Calculated properties

trigonal Zn<sub>6</sub>SeTe<sub>5</sub> (P3m1) | MACE-MPA-0 (machine-learned potential) | bulk modulus B<sub>0</sub>: 47 GPa
rhombohedral Ge<sub>3</sub>C<sub>2</sub> (R3m) | GFN1-xTB (tight binding) | electronic density of states near the Fermi level (within about 0.2 eV): 0.223 states/eV per atom
Be (Fm-3m) | DFT (PBE) | electronic density of states near the Fermi level (within about 0.2 eV): 0.092 states/eV per atom | Voigt–Reuss–Hill shear modulus: 124.4 GPa | Young's modulus (Voigt–Reuss–Hill average): 285.1 GPa | Poisson's ratio (Hill): 0.146 | aggregate compressional wave velocity V<sub>P</sub>: 12.49 km/s | aggregate shear-wave velocity V<sub>S</sub>: 8.046 km/s; vs observed: Be (P63/mmc): shear modulus = 140 GPa (polycrystal, extruded structural-grade beryllium), longitudinal speed of sound = 12.89 km/s (polycrystal, 295 K), transverse speed of sound = 8.88 km/s (polycrystal, 295 K); Be (hcp, P63/mmc): Young's modulus = 290 GPa; Be (hexagonal, P63/mmc): Poisson's ratio = 0.05
rhombohedral ordered Mg<sub>0.5</sub>Cd<sub>0.5</sub>S<sub>0.5</sub>Se<sub>0.5</sub> (R3m), +2.4% uniaxial strain along [0001] | vdW-DF | lowest zone-centre optic mode frequency (negative when imaginary): 53.60 1/cm
trigonal ordered Mg<sub>0.5</sub>Zn<sub>0.5</sub>O (P3m1), +1% biaxial strain in the (0001) plane | WC | electron band mass: 0.24 mₑ
trigonal ScGe<sub>2</sub>SbSe<sub>5</sub> (P3m1) | rev-vdW-DF2 | direction-averaged hole mass m<sub>h</sub> (harmonic mean): 0.847 mₑ
tetragonal ScCuMn<sub>2</sub>S<sub>4</sub> (P4/mmm), at 4 GPa | DFT (PBE) | volumetric strain: -4.577 %
trigonal Mn<sub>2</sub>PI (P3m1) | DFT-LDA (remark: not the ground state) | net magnetic moment μ: 2.1 Bohr magnetons per atom
Fe2PtNi (Pmm2) | DFT (PBEsol) | net magnetic moment μ: 1.6 Bohr magnetons per atom
monoclinic CoIrTi<sub>2</sub>CuAl<sub>5</sub> (Pm) | SevenNet-0 (machine-learned potential) | lowest zone-centre optic mode frequency (negative when imaginary): 54.41 1/cm
rhombohedral AgBiSbI (R3m) | MACE-MPA-0+D3(BJ) (machine-learned potential) | volume: 31 Å^3/atom
trigonal ordered Cd<sub>0.5</sub>Zn<sub>0.5</sub>O (P3m1), on the lattice of MgZnO2 | BLYP | theoretical E<sub>g</sub> (direct): 0.196 eV
Sn2Ge2SSe3, sheet, +0.5% biaxial strain in its plane | GLLB-SC | theoretical E<sub>g</sub> (direct): 1.841 eV
rhombohedral NaBiPI (R3m) | DFT-LDA (remark: without LO-TO splitting) | ω<sub>max</sub>(Γ): 268 1/cm
wurtzite zinc(II) oxide (P6<sub>3</sub>mc) | DFT-LDA | volume: 11 Å^3/atom; vs observed: volume = 11.90 Å³/atom (298 K, diffraction)
rhombohedral NaDyS<sub>2</sub> (R-3m) | DFT (PBE) | formation enthalpy: -1.8 eV per atom
tetragonal YGaAl<sub>2</sub>N<sub>4</sub> (P-42m) | DFT-LDA | electron band mass: 0.25 mₑ
rhombohedral ordered Ge<sub>0.25</sub>Si<sub>0.75</sub> (R3m), -3% biaxial strain in the (0001) plane | PET-OMat-S (machine-learned potential) | volume: 20 Å^3/atom
monoclinic ordered ScIn<sub>0.5</sub>Al<sub>0.5</sub>O<sub>3</sub> (Cm) | MACE-MPA-0 (machine-learned potential) (remark: without LO-TO splitting) | ω<sub>max</sub>(Γ): 679 1/cm
rhombohedral CoPSe<sub>3</sub> (R-3), at 2 GPa | rev-vdW-DF2 | volume: 19 Å^3/atom
tetragonal NiRu (P4/mmm), on the lattice of NiFe | DFT-LDA | electronic density of states near the Fermi level (within about 0.2 eV): 1.045 states/eV per atom | mean Fermi speed: 4.622 10⁵ m/s | largest local spin magnetic moment μ<sub>spin</sub>: 0.000 μ_B
tetragonal AgO<sub>4</sub>I (I-42m), -1% biaxial strain in the (001) plane | PBE+D3(BJ) (remark: doubtful: the gap is so narrow that the bands may be crossed or inverted) | theoretical E<sub>g</sub> (direct): 0.783 eV
monoclinic ordered YTa<sub>0.5</sub>Nb<sub>0.5</sub>O<sub>4</sub> (C2), +2.4% uniaxial strain along [100], other dimensions held | DFT (PBEsol) | ΔE vs. the undeformed cell: 5.140 meV per atom | σ<sub>uniaxial</sub> (tensile > 0): 5.853 GPa
HgZnPI (Pmm2), -1% biaxial strain in the (001) plane | DFT-LDA | volume: 27 Å^3/atom
hexagonal YSeH (P-6m2), +1.5% biaxial strain in the (0001) plane, other dimensions held | PET-OMat-S (machine-learned potential) | ΔE vs. the undeformed cell: 5.196 meV per atom | average in-plane stress (tensile positive): 3.162 GPa
SmCo2Ge2 (#139), (001) plane strained biaxially by -0.8% | DFT (PBEsol) | strain perpendicular to the (001) plane: 0.847 %
Cd3SSeTe (P3m1) | DFT (PBEsol) | volume: 29 Å^3/atom
beta-tungsten monoboride (Cmcm), at 5 GPa | r2SCAN meta-GGA | a-axis lattice constant: 3.151 Å | b-axis lattice constant: 8.430 Å | c: 3.083 Å | theoretical density: 15.79 g/cc | average nearest-neighbor distance ⟨d<sub>NN</sub>⟩: 2.084 Å | min. B–1NN distance: 1.855 Å; vs observed: WB (oC8, Cmcm): a = 3.19 Å (on the paper's own axes); WB (β, Cmcm) at ambient pressure: density = 16 g/cm³
MnFeTe<sub>2</sub>, 2D sheet, +2% uniaxial strain in its plane, at right angles to a shortest lattice vector | PW91 | theoretical energy band gap: 0.0 eV
trigonal Co<sub>2</sub>Cu (P-3m1), +1.5% biaxial strain in the (0001) plane | DFT (PBEsol) | electronic density of states near the Fermi level (within about 0.2 eV): 0.745 states/eV per atom | mean Fermi speed: 3.685 10⁵ m/s | spin polarization P close to the Fermi level: -56.13 % | largest local spin magnetic moment μ<sub>spin</sub>: 1.602 μ_B | ΔE vs. the undeformed cell: 6.410 meV per atom | average in-plane stress (tensile positive): 6.346 GPa
cubic LiSrTiH<sub>6</sub> (F-43m), -3% uniaxial strain along [111] | RPBE | largest local spin magnetic moment μ<sub>spin</sub>: 0.724 μ_B
orthorhombic MgSnSeTe (Ima2) | r2SCAN meta-GGA | direction-averaged hole mass m<sub>h</sub> (harmonic mean): 0.274 mₑ